Crystal & Space group & Case & Method & Remark & Result & measured \\
\hline
anatase TiO2 with 1 Zn for Ti and 2 Ta for Ti in 16 formula units & - & lowest arrangement found, stress-free, space group P-4m2, the ideal anatase cell's axes a ≤ b & r²SCAN+rVV10 & not checked against measurements & lattice parameter along the a axis 3.788 Å; lattice parameter b 3.788 Å; lattice constant c 9.675 Å; V/Z 34.71 Å^3 & - \\
Ni$_{3}$Sn$_{4}$ intermetallic & C2/m & - & r²SCAN & - & unit-cell edge length a 12.1811 Å; lattice parameter b 4.0581 Å; lattice constant c 5.203 Å & a = 12.214, b = 4.06, c = 5.219 Å (diffraction, on the paper's own axes) \\
magnesium and hafnium co-doped GaN, hexagonal BN-like polymorph with planarity enforced, 16.7% and 16.7% of cation sites respectively & - & film constrained in plane to the (0001) net of the wurtzite phase, equibiaxial strain 0%, alloy modeled by one Ga$_{32}$Mg$_{8}$Hf$_{8}$N$_{48}$ SQS & r²SCAN+rVV10 & not checked against measurements & cell parameter a 3.278 Å; c 4.875 Å & - \\
La–Gd co-doped polar o-phase Hf$_{0.5}$Zr$_{0.5}$O$_{2}$ (Pca2_1) with La on 6.25% and Gd on 6.25% of cation sites, compensated by vacancies on 3.12% of O sites & - & σ = 0, single SQS configuration, Hf$_{14}$Zr$_{14}$La$_{2}$Gd$_{2}$O$_{62}$ & LDA & not checked against measurements & cell parameter a 5.219 Å; lattice constant b 5.056 Å; c 5.105 Å & - \\
layered hexagonal (held flat) AlN with Zn on 16.7% of the cation sites and Si on 16.7% of the cation sites & - & clamped to the wurtzite phase's (0001) plane at +3% biaxial strain, one quasi-random Al32Zn8Si8N48 cell & PBEsol & not checked against measurements & cell parameter a 3.198 Å; c 4.358 Å & - \\
rock salt Al0.67Sc0.33N with P on 4.17% of the anion sites & - & σ = 0, single SQS configuration, Al$_{32}$Sc$_{16}$P$_{2}$N$_{46}$ & r²SCAN+rVV10 & not checked against measurements & cell parameter a 4.265 Å & - \\
polar orthorhombic (Pca21) Hf$_{0.5}$Zr$_{0.5}$O$_{2}$ with Pr on 12.5% of the cation sites and compensating vacancies on 3.12% of the O sites & - & σ = 0, single SQS configuration, Hf$_{14}$Zr$_{14}$Pr$_{4}$O$_{62}$ & r²SCAN+rVV10 & not checked against measurements & cell parameter a 5.290 Å; lattice constant b 5.103 Å; c 5.158 Å & - \\
zinc blende AlN with In on 12.5% of the cation sites and Gd on 12.5% of the cation sites & - & stress-free, one quasi-random Al36In6Gd6N48 cell & PBEsol & not checked against measurements & cell parameter a 4.561 Å & - \\
Y-substituted rutile TiO$_{2}$ (8-f.u. supercell, 2 Y_Ti, 1 oxygen vacancy) & - & lowest-energy configuration found, (110) film epitaxially strained to MoO$_{2}$, space group C2, axes of the ideal rutile cell with a ≤ b & PBEsol & not checked against measurements; the rutile cell is partly reconstructed; functionals give different space groups; for one orientation of the dopants; the film keeps a shear from its dopants' order & lattice parameter along the a axis 5.160 Å; lattice parameter b 5.160 Å; lattice constant c 2.779 Å & - \\
gallium and gadolinium co-doped AlN, hexagonal BN-like polymorph with planarity enforced, 12.5% and 12.5% of cation sites respectively & - & σ = 0, single SQS configuration, Al$_{36}$Ga$_{6}$Gd$_{6}$N$_{48}$ & LDA & not checked against measurements & cell parameter a 3.375 Å; c 4.314 Å & - \\
Sr+Ge co-substituted GaN in the zinc blende structure (cation site fractions: Sr 8.33%, Ge 8.33%) & - & σ = 0, single SQS configuration, Ga$_{40}$Sr$_{4}$Ge$_{4}$N$_{48}$ & r²SCAN & not checked against measurements & cell parameter a 4.577 Å & - \\
layered hexagonal (held flat) Zn0.67Mg0.33O with La on 12.5% of the cation sites and compensating vacancies on 6.25% of the cation sites & - & stress-free, one quasi-random Zn23Mg16La6O48 cell & PBEsol & not checked against measurements & cell parameter a 3.507 Å; c 4.523 Å & - \\
wurtzite ZnO with Na on 25% of the cation sites and In on 25% of the cation sites & - & stress-free, one quasi-random Zn24Na12In12O48 cell & LDA & not checked against measurements & cell parameter a 3.391 Å; c 5.116 Å & - \\
magnesium and germanium co-doped AlN, hexagonal BN-like polymorph with planarity enforced, 25% and 25% of cation sites respectively & - & σ = 0, single SQS configuration, Al$_{24}$Mg$_{12}$Ge$_{12}$N$_{48}$ & r²SCAN+rVV10 & not checked against measurements & cell parameter a 3.352 Å; c 4.270 Å & - \\
magnesium and hafnium co-doped AlN, hexagonal BN-like polymorph with planarity enforced, 16.7% and 16.7% of cation sites respectively & - & film constrained in plane to the (0001) net of the wurtzite phase, equibiaxial strain 0%, alloy modeled by one Al$_{32}$Mg$_{8}$Hf$_{8}$N$_{48}$ SQS & LDA & not checked against measurements & cell parameter a 3.219 Å; c 4.451 Å & - \\
Sr$_{5}$Sn$_{4}$O$_{13}$ member of the Ruddlesden-Popper homologous series & - & fully relaxed, space group Cmc2_1, axes of the ideal Ruddlesden-Popper cell with a ≤ b & LDA & this method missed its lab check & lattice parameter along the a axis 4.014 Å; lattice parameter b 4.014 Å; lattice constant c 36.420 Å; V/Z 293.36 Å^3 & - \\
perovskite CaTiO3 with 1 Sr for Ca and 1 Hf for Ti in 8 formula units & - & one quasi-random cell, stress-free, space group P1, pseudocubic axes a ≤ b ≤ c & r²SCAN+rVV10 & not checked against measurements & lattice parameter along the a axis 3.837 Å; lattice parameter b 3.849 Å; lattice constant c 3.852 Å; V/Z 56.88 Å^3 & - \\
anion-doped polar o-ZrO$_{2}$ with 3.12% of the anion sites occupied by C and 3.12% of the O sites vacant as charge compensation & - & fully relaxed Zr$_{32}$C$_{2}$O$_{60}$ supercell & HSE06 & not checked against measurements & cell parameter a 5.242 Å; lattice constant b 5.082 Å; c 5.103 Å & - \\
perovskite BaTiO3 with 4 Sr for Ba and 4 Zr for Ti in 8 formula units & - & one quasi-random cell, stress-free, space group P1, pseudocubic axes a ≤ b ≤ c & PBEsol & not checked against measurements & lattice parameter along the a axis 4.029 Å; lattice parameter b 4.055 Å; lattice constant c 4.060 Å; V/Z 66.32 Å^3; average bond angle at the anions bridging octahedra 167.2 °; maximum angular distortion of the unit cell from 90° 0.1 ° & - \\
Na+Al co-substituted ZnO in the zinc blende structure (cation site fractions: Na 4.17%, Al 4.17%) & - & σ = 0, single SQS configuration, Zn$_{44}$Na$_{2}$Al$_{2}$O$_{48}$ & LDA & not checked against measurements & cell parameter a 4.497 Å & - \\
layered hexagonal (held flat) AlN with Zn on 12.5% of the cation sites and W on 4.17% of the cation sites & - & stress-free, one quasi-random Al40Zn6W2N48 cell & r²SCAN+rVV10 & not checked against measurements & cell parameter a 3.313 Å; c 4.241 Å & - \\
Sn-doped zinc-blende Zn$_{0.67}$Mg$_{0.33}$O (4.17% of cation sites) with 4.17% compensating cation vacancies & - & σ = 0, single SQS configuration, Zn$_{28}$Mg$_{16}$Sn$_{2}$O$_{48}$ & LDA & not checked against measurements & cell parameter a 4.524 Å & - \\
zinc and germanium co-doped GaN, hexagonal BN-like polymorph with planarity enforced, 4.17% and 4.17% of cation sites respectively & - & σ = 0, single SQS configuration, Ga$_{44}$Zn$_{2}$Ge$_{2}$N$_{48}$ & PBEsol & not checked against measurements & cell parameter a 3.306 Å; c 4.729 Å & - \\
wurtzite ZnO:Ce with 4.17% cation-site substitution and 4.17% of cation sites vacant for charge compensation & - & σ = 0, single SQS configuration, Zn$_{44}$Ce$_{2}$O$_{48}$ & HSE06 & not checked against measurements & cell parameter a 3.243 Å; c 5.253 Å & - \\